Calculated properties

Q: What does SevenNet-l3i5 (machine-learned potential) give for copper aluminum disulfide in P6_3/mmc?
A: The volume is 19.0 Å³ per atom.
Measurements on CuAlS2 (I-42d) find a volume of 18.57 Å³/atom (diffraction).

Q: What does r2SCAN meta-GGA give for tetragonal tungsten trioxide in P4/nmm (+1.6% biaxial strain in the (001) plane, other dimensions held)?
A: The strain energy Es is 11.64 meV atom⁻¹ and the direction-averaged in-plane stress σip (positive for tension) is 8.582 GPa.

Q: What does PET-OMat-S (machine-learned potential) give for TlVCGe in R3m?
A: The lowest q = 0 optical phonon frequency ν_opt (minus sign if imaginary) is 48.22 cm⁻¹.

Task: estimate the r2SCAN meta-GGA result for HfTaNbZrO8 in Cmm2 (+2% uniaxial strain along [100]) (remark: doubtful).
Answer: density of states N(E) averaged over approximately EF ± 0.4 eV 0.485 states/eV per atom

Task: estimate the PW91 result for HZO in Cm (remark: doubtful: it includes the strain energy of another functional's geometry).
Answer: E_f -3.47 eV atom⁻¹

Task: estimate the DFT (PBEsol) result for Ag6InSn in P4/mmm (-1.5% biaxial strain in the (001) plane) (remark: doubtful).
Answer: density of states N(E) averaged over approximately EF ± 0.2 eV 0.348 states/eV per atom

Q: What does DFT (PBEsol) give for sodium chloride?
A: The volume is 21.9 Å³ per atom.
Experimentally, NaCl (Fm-3m) has a volume of 22.19 Å³/atom (diffraction).

Task: estimate the DFT (PBE) result for skutterudite EuOs4Sb12.
Answer: volume 24.7 Å³ per atom